Calculated properties

* orthorhombic CaPd2AsP3 (space group Imm2, orthorhombic), (001)-plane biaxial strain: +1.2%: MS2 calculated energy band gap 0.00 eV
* trigonal Mg2Hg2SSe3 (space group P3m1, trigonal): HISS+SOC calculated energy band gap 1.28 eV
* α-GeTe (space group R3m, rhombohedral), sheared by +1.5% between the [0001] and [1-100] axes: HISS+SOC (remark: doubtful: the differences between the cells may be largely numerical noise or rounding; without LO-TO splitting) top zone-centre optical mode 172 cm^-1; vs measured: unstrained GeTe (R3m): highest zone-centre phonon = 123 cm⁻¹ (Raman)
* tetragonal YFe2P2 (space group I4/mmm, tetragonal), lattice fixed to that of YRu2P2: HSE06 lowest zone-center optical phonon frequency (negative if imaginary) 121.0 cm^-1
* CaPbCdO2I2 (space group Cm): HSE06 (remark: doubtful) electron effective mass 0.63 m0
* tetragonal Au2MnGeS4 (space group I-4, tetragonal): HLE17 direction-averaged hole mass m_h (harmonic mean) 1.057 m0, largest on-site spin moment 4.448 μB
* orthorhombic MoWTe4 (space group Pmm2, orthorhombic): PET-MAD-S 1.6 (machine-learned potential) (remark: doubtful: it includes the strain energy of another functional's geometry) excess enthalpy over a mechanical mixture of P-6m2 MoTe2 and P-6m2 WTe2 3.447 meV/atom
* tetragonal Ag2ZnPbS4 (space group I-4, tetragonal), (001)-plane biaxial strain: -1%: r2SCAN elastic strain energy 0.702 meV/atom, average in-plane stress (tensile positive) -0.482 GPa
* hexagonal BaZrAs2 (space group P6_3/mmc, hexagonal): r2SCAN+SOC formation energy per atom -1.35 eV/atom
* monoclinic CsI2 (space group C2/m, monoclinic): MACE-MPA-0+D3(BJ) (machine-learned potential) (remark: without LO-TO splitting) top zone-centre optical mode 173 cm^-1
* In2AlGaTe4 (space group I-42m): PBEsol formation energy per atom -0.30 eV/atom
* rhombohedral MgY2HfO6 (space group R-3, rhombohedral): optB86b-vdW calculated energy band gap 4.64 eV